Simulation summary

| formula | space group | system | method | result | measured |
|---|---|---|---|---|---|
| CsK3H4 | Pm-3m | - | HSE06@PBE | calculated electronic band gap 3.52 eV | - |
| ordered Sc$_{0.5}$Al$_{0.5}$N | #156 | (0001) in-plane biaxial strain of +2.4% | PBEsol | lowest zone-center optical phonon frequency (negative if imaginary) 233.5 cm^-1; mean κ$_{lat}$ (T = 300 K) 58.06 W/mK; basal-plane (⊥ c) lattice thermal conductivity at room temperature 57.84 W/mK; c-axis lattice thermal conductivity at room temperature 58.52 W/mK; average lattice thermal conductivity of the isotopically pure crystal at room temperature 58.09 W/mK | - |
| marcasite iron disulfide | - | - | GW (G₀W₀@PBE) | calculated electronic band gap 0.76 eV | - |
| Pb$_{3}$S$_{4}$Y | #221 | - | LDA | compression modulus 71 GPa | - |
| ZnTe | F-43m | at 0.5 GPa | PBE+U | mean atomic volume 28.9 Å³/atom | ZnTe (F-43m) at ambient pressure: volume 28.08 Å³/atom (diffraction) |
| CaP$_{2}$Zn$_{2}$ | #164 | at 10 GPa | PBEsol | lattice constant a 3.863 Å; unit cell dimension c 6.443 Å; ρ 4.641 g cm⁻³; mean nearest-neighbor separation 2.428 Å; minimum first-shell distance around Ca 2.774 Å; longest Ca–neighbour distance in the first coordination sphere 2.774 Å | CaP2Zn2 (trigonal P-3m1 Zintl phase) at ambient pressure: a = 4.038, c = 6.836 Å (powder X-ray diffraction refinement) |
| NbO$_{8}$Rb$_{3}$ | #121 | - | PBEsol | C33 43.25 GPa; C44 10.35 GPa; ν$_{H}$ 0.304; longitudinal wave velocity of the polycrystalline aggregate 3.596 km s⁻¹; isotropic aggregate V$_{S}$ 1.910 km s⁻¹; Debye temperature (elastic) 249.6 K | - |
| c-boron arsenide | - | under biaxial strain of +3% in the (001) plane, other dimensions fixed | LDA (VWN) | average electron effective mass 0.31 m_0 | - |
| B2 YZn | Pm-3m | - | PBEsol | density of states within about 0.2 eV of the Fermi energy 1.142 states/eV per atom; mean carrier speed at the Fermi energy 2.914 10⁵ m/s; Voigt–Reuss–Hill shear modulus 34.77 GPa; Young's modulus (Voigt–Reuss–Hill average) 88.77 GPa; C11 95.75 GPa; C12 51.50 GPa | C11 99.7 GPa (single crystal, single-crystal measurement), C12 46.5 GPa (single crystal, single-crystal measurement) |
| B2 MgAg | Pm-3m | +1.5% biaxial strain in the (001) plane | PET-MAD-S 1.6 (machine-learned potential) | lowest zone-center optical phonon frequency (negative if imaginary) 198.9 cm^-1 | - |
| MoNZr | #156 | - | r²SCAN | formation energy per atom -0.81 eV/atom | - |
| BaCd | #221 | - | PBEsol | electron-phonon resistivity at 300 K 23.1 micro-ohm cm | - |